RbFeF4 (Pbcm): calculated and measured properties

Volume
- calculated, r2SCAN+U: 15.3 Å³/atom
- calculated, r2SCAN+rVV10: 14.89 Å³/atom
- lab: 15.30 Å³/atom (diffraction)
- lab: 15.10 Å³/atom (diffraction)